## NiSiC in #216
DFT (LDA) results
ΔE_f: 0.8 eV/atom

## Be2Cr2Co in #58
DFT-PBE results
largest single-site spin moment (m_max): 0.000 μB

## RhPtAl2 in #123
DFT-r2SCAN results
remark: doubtful: it includes the strain energy of another functional's geometry
ΔE_f: -1.0 eV/atom

## α-quartz germanium oxide in #154, at 4.5 GPa
PET-OMat-S (machine-learned potential) results
lowest optical phonon frequency at Γ (imaginary shown as negative): 117.1 1/cm

## orthorhombic ZnSiN2 in Pna21, +4.5% shear strain between [010] and [001]
DFT-PBE results
effective mass of electrons: 0.32 m_e

## AgCd in #123
DFT-PBE results
volume: 19 Å3/atom
experiment: AgCd (Pm-3m): volume 18.46 Å³/atom (diffraction)

## MgZnO2 in #8, (100) biaxial strain, ε = +2%
DFT-r2SCAN results
maximum first-shell bond length around zinc: 2.005 Å
relative change in the (100) interplanar spacing: -2.502 %

## MgCdZn4O6 in #156
MACE-MPA-0 (machine-learned potential) results
remark: without LO-TO splitting
ω_max(Γ): 557 1/cm

## CSi7 in #8
GFN1-xTB (tight binding) results
volume: 19 Å3/atom

## Sn2RuTaO6 in #25
DFT-PBEsol results
mass per unit volume: 7.994 g cm⁻³
average distance from each atom to its closest neighbor: 2.023 Å
a-axis length: 4.015 Å
unit-cell parameter b: 7.988 Å
cell length c: 3.986 Å
average distance from the Sn site to its first coordination shell: 2.236 Å

## Ba4AlGa3Si4H4 in #156, same cell size and shape as Sr4AlGa3Si4H4
MACE-MPA-0 (machine-learned potential) results
remark: without LO-TO splitting
ω_max(Γ): 1254 1/cm

## GST124, nanosheet
DFT-PBE results
remark: doubtful
conduction band minimum below the vacuum level: 4.3 eV

## Cs2In2Br3Cl3 in #42
SevenNet-0 (machine-learned potential) results
ΔE_f: -1.4 eV/atom

## NaBiO2 in #194
DFT-PBE results
volume: 19 Å3/atom
experiment: NaBiO2 (C2/c): volume 15.60 Å³/atom (diffraction)

## AlB3N4 in P-4m2, +3% biaxial strain in the (110) plane
GFN1-xTB (tight binding) results
volume: 7 Å3/atom

## Li2NbBiO6 in #148
DFT-PBE results
theoretical VBM–CBM gap: 1.5 eV

## WMoTe4, nanosheet
DFT-PBE results
conduction band minimum below the vacuum level: 3.7 eV

## beta-cobalt
DFT-PBEsol results
N(E) within ~0.2 eV of E_F: 1.120 states/eV per atom
⟨v_F⟩: 3.857 10⁵ m/s
spin polarization around the Fermi energy: -73.16 %
Voigt–Reuss–Hill shear modulus: 120.4 GPa
VRH Young's modulus: 311.7 GPa
C44: 171.3 GPa
experiment: Young's modulus 199.7 GPa (β (fcc), 298 K), C44 92 GPa (298 K); Co (P63/mmc): shear modulus 75 GPa

## AlB2Sb2P in #156
MACE-MPA-0 (machine-learned potential) results
volume: 19 Å3/atom

## Ti2S3O in Amm2, +0.8% uniaxial strain along [010]
DFT-r2SCAN results
D(E_F): 0.064 states/eV per atom

## InScO3 in P63/mmc, +0.75% biaxial strain in the (0001) plane
DFT-PBEsol results
remark: doubtful
hole conductivity effective mass (directional harmonic mean): 0.670 m_e

## PdNiGe in #156
MACE-MPA-0 (machine-learned potential) results
C44: 24.47 GPa

## RbTl2Bi in Fm-3m, -0.8% biaxial strain in the (001) plane
DFT (LDA) results
volume: 32 Å3/atom

## Zr2GeO6 in #164
rigid-ion Morse (force field) results
lowest optical phonon frequency at Γ (imaginary shown as negative): -161.3 1/cm

## CLYC (cesium lithium yttrium chloride), +2% uniaxial strain parallel to [110]
GW (G0W0@PBE) results
theoretical VBM–CBM gap: 7.7 eV
experiment: unstrained Cs2LiYCl6 (Fm-3m): band gap 7.5 eV (estimate from optical spectroscopy)

## SiGe in P3m1, at 4 GPa
GLLB-SC results
effective mass of electrons: 0.31 m_e

## Ga8P5N2Sb in #160
PW91 results
volume: 20 Å3/atom

## Ag5Ge2 in #166, (10-10) biaxial strain, ε = +1%
DFT-PBEsol results
relative change in the (10-10) interplanar spacing: -1.332 %

## lithium calcium germanate in #121, (001) biaxial strain, ε = -0.5%
PW91 results
effective mass of electrons: 0.48 m_e

## beta-AgLi in #221
DFT-PBEsol results
N(E) within ~0.2 eV of E_F: 0.291 states/eV per atom
Voigt–Reuss–Hill shear modulus: 18.60 GPa
VRH Young's modulus: 50.00 GPa
C11: 61.26 GPa
C12: 49.57 GPa
C44: 38.27 GPa

## Ga2TeSe, nanosheet, uniaxially strained in-plane by +2%, normal to a shortest lattice vector
HSE06@PBE results
remark: doubtful
conduction band minimum below the vacuum level: 4.1 eV

## Ga2AlSbAs2 in #119
PET-OMAD-S (machine-learned potential) results
remark: without LO-TO splitting
ω_max(Γ): 350 1/cm